Simulation summary

Task: estimate the HSE12s result for CaInSeS in R3m, no. 160 (lattice fixed to that of CaYSeS) (remark: without LO-TO splitting).
Answer: highest-frequency Γ mode without LO–TO splitting 244 1/cm

Q: What does DFT-LDA give for LiBeSb in F-43m, no. 216?
A: The ΔHf is -0.19 eV per atom.

Q: What does WC give for CuCdGaS3 in Cm, no. 8 ((001) biaxial strain, ε = -1.5%)?
A: The computed band gap is 0.19 eV.

Experimentally, BaNb2O6 (P21/c) has a volume of 13.86 Å³/atom (diffraction).
Task: estimate the mBEEF result for BaNb2O6 in C2/m, no. 12.
Answer: average volume per atom 15.8 A^3/atom

In the lab, SiO2 (quartz, P3121) shows a band gap of 9.0 eV (approximate).
Task: estimate the HSE result for moganite (SiO2).
Answer: computed band gap 7.77 eV

Q: What does HSE give for SrMn2Sb2 in P-3m1 (remark: not the ground state; doubtful: it relaxed to a cell whose proportions differ from the given one's by over 8%)?
A: The average volume per atom is 29.6 A^3/atom.

Task: estimate the r2SCAN+D4 result for Cs2LaBiS4 in P2/m (remark: doubtful: it includes the strain energy of another functional's geometry).
Answer: ΔHf -1.60 eV per atom

Task: estimate the B1WC result for BaAg2SnS4 in I222, no. 23 (-2.4% [010] uniaxial strain).
Answer: computed Eg^dir 2.163 eV

Task: estimate the r²SCAN result for Fe2CuAl3 in P4/mmm (+0.75% uniaxial strain along [110]) (remark: doubtful: the cells may be in different spin or electronic states, so their differences needn't come from the stated change; without LO-TO splitting).
Answer: highest-frequency Γ mode without LO–TO splitting 369 1/cm

Task: estimate the HSE result for HfAsN in P4/nmm, no. 129.
Answer: density of states within about 0.2 eV of the Fermi energy 0.059 states/eV per atom

In the lab, CaI2 (P-3m1) shows a band gap of 6.0 eV.
Task: estimate the HSE06+D3(BJ) result for CaI2 in R-3m.
Answer: computed band gap 4.38 eV

Task: estimate the MACE-MPA-0 (machine-learned potential) result for RbTlS5 in Cm (remark: doubtful: it relaxed to a cell whose proportions differ from the given one's by over 8%).
Answer: lowest ω_opt(Γ) (< 0 if imaginary) 35.57 1/cm

Q: What does HSE give for YFe2Ga2C in P4/mmm (+3% biaxial strain in the (001) plane) (remark: without LO-TO splitting)?
A: The highest-frequency Γ mode without LO–TO splitting is 456 1/cm.

Task: estimate the GGA-PBEsol result for Ta4Co3 in P6/mmm.
Answer: lowest ω_opt(Γ) (< 0 if imaginary) 69.71 1/cm, basal-plane ρe-ph at 300 K 47.76 μΩ·cm, phonon-limited resistivity along the c axis at 300 K 19.69 μΩ·cm, λ 0.474 and conduction-electron mean free path at 300 K 3.536 nm

Task: estimate the PET-OMat-S+D3(BJ) (machine-learned potential) result for Na2ThBr3Cl3 in P31m, no. 157.
Answer: bulk modulus K 12 GPa

Q: What does PET-MAD-S 1.6+D3(BJ) (machine-learned potential) give for FrGaO2 in I-42d, no. 122 (lattice fixed to that of FrInO2) (remark: doubtful)?
A: The lowest ω_opt(Γ) (< 0 if imaginary) is 42.29 1/cm.